At the the RPA on formation and cohesion (on r2SCAN's orbitals) level, MgO shows an ACFDT-RPA formation energy of -3.07 eV atom⁻¹ and a RPA cohesive energy of 4.98 eV atom⁻¹. Measurements on MgO (Fm-3m) find a formation enthalpy of -601.6 kJ/mol and a cohesive energy of 5.2 eV per atom (from formation heats).
According to derived from diffusion Monte Carlo on cohesion (with LDA's fixed nodes) and from the RPA on formation and cohesion (on r2SCAN's orbitals), BaCa$_2$P$_2$ (P$\bar{3}$m1) has a RPA underestimate of E$_{coh}$ of 0.23 eV atom⁻¹.
At the r²SCAN level, Sc4TaN5 (Immm) shows a calculated energy band gap of 0.00 eV.
At the r²SCAN level, the (11$\bar{2}$0) face of Mg$_2$ZnP$_2$ (P3m1) shows a surface formation energy of 0.88 J/m^2.
According to r²SCAN, B1 CaPo has a rigidity modulus of 23 GPa and a Young's modulus (Y) of 57 GPa.
At the r²SCAN level, Ti$_2$CoNi (P4/mmm) shows an energy difference ΔE = E(AFM) − E(FM) with both states in the same structure of -27.9 meV per magnetic atom, a shift in FM stabilisation energy relative to antiparallel order for each 1% of volume expansion of 0.35 meV per magnetic atom, a ratio of local moment magnitudes in the ferromagnetic state to those in the antiferromagnetic state of 1.01 and an excess volume ΔV/V of the FM configuration over the antiparallel configuration of 0.06 %.
According to PBEsol+DMFT at 600 K with a fixed double counting, paramagnetic, Sr$_2$CoN$_2$ (I4/mmm) has a gap in the paramagnetic DMFT spectral function of 0.4 eV, a highest DMFT-calculated instantaneous local moment along the quantization axis of 2.31 μ_B and a maximum single-axis long-lived local moment of the paramagnetic phase from DMFT of 2.17 μ_B.
According to HSE, Ti3GeO8 (Cmmm) has a calculated minimum direct band gap of 3.14 eV.
At the r²SCAN level, farringtonite (Mg$_3$(PO$_4$)$_2$) shows a volume per atom of 12.2 A^3/atom. Measurements on it find a volume of 12.24 Å³/atom (296 K, diffraction).
At the r²SCAN level, the (111) face of Mn$_2$FeB$_2$ (P4/mbm) shows a surface formation energy of 2.90 J/m^2.
According to r²SCAN, the (311) face of Th$_2$C (Fd$\bar{3}$m) has a surface formation energy of 1.13 J/m^2.
According to r2SCAN+U, cubic perovskite LaCuO$_3$ has a D$_{calc}$ of 7.32 g/cm^3 and a formation energy ΔE$_{cp}$ relative to the most competing phases of 37 meV per atom.
At the r²SCAN level, sulvanite (Cu$_3$VS$_4$) shows a D$_{calc}$ of 3.95 g/cm^3, a formation energy ΔE$_{cp}$ relative to the most competing phases of -122 meV per atom and a cohesive energy (E$_{coh}$) of 4.24 eV atom⁻¹. In experiments on it, the density is 4 g/cm³ (sulvanite, specific gravity, natural mineral).
At the r²SCAN level, Mn$_9$Co$_4$Ga$_{11}$ (C2/m) shows a volume per atom of 13.8 A^3/atom.
At the r²SCAN level, the (110) face of PbZrO$_4$ (P2/c) shows a surface formation energy of 1.16 J/m^2.
According to r2SCAN+DMFT at 600 K, σ-Ni2P2O7 (P21/c) has a share of the density of states projected onto magnetic ions at the poorer gap edge in dynamical mean-field theory (0 if there is no gap or a wide band sets it) of 56 %.
According to G₀W₀@r2SCAN (with r2SCAN's spin-orbit coupling added), Ba11Cd6Sb12 (C2/m) has a calculated direct bandgap E$_g$,dir (G0W0 with SOC) of 0.68 eV and a smallest vertical gap minus band gap by single-shot GW including spin-orbit effects of 0.00 eV.
At the r²SCAN level, VRu$_3$ (P6$_3$/mmc) shows a maximum magnetic moment on an individual atom of 0.52 μ_B, a μ$_{0M}$ of 0.07 T, a spin polarization ratio at the Fermi energy (absolute value) of 12 % and an energy change from FM to the most stable non-FM ordering of 8 meV per magnetic atom.
At the r²SCAN level, full-Heusler ScPd$_2$Sn shows a net spin moment of 0.00 μ_B/atom.
According to r²SCAN, the (20$\bar{2}$1) face of α-MnAs has an electron work function of 4.71 eV.
According to r²SCAN, MnNi$_6$Al (P4/mmm) has a formation energy of -0.30 eV atom⁻¹.
According to AFQMC on cohesion (with the RPA's size correction), TlAuS$_2$ (P4/mbm) has an atomisation energy per atom calculated with AFQMC of 3.169 eV atom⁻¹ and a ratio of the correlation contribution to the total cohesive energy of 64 %.
At the r²SCAN level, Gd2CoOs3Ge4 (P-4m2) (remark: the magnetic order is undecided) shows a maximum magnetic moment on an individual atom of 7.10 μ_B, a μ$_{0M}$ of 0.00 T, a spin polarization ratio at the Fermi energy (absolute value) of 0.00 % and an energy change from FM to the most stable non-FM ordering of -2 meV per magnetic atom.
According to r²SCAN, NaAl$_3$Si$_3$O$_{11}$ (Cc) has a D$_{calc}$ of 2.60 g/cm^3, a formation energy ΔE$_{cp}$ relative to the most competing phases of 38 meV per atom and a cohesive energy (E$_{coh}$) of 6.23 eV atom⁻¹.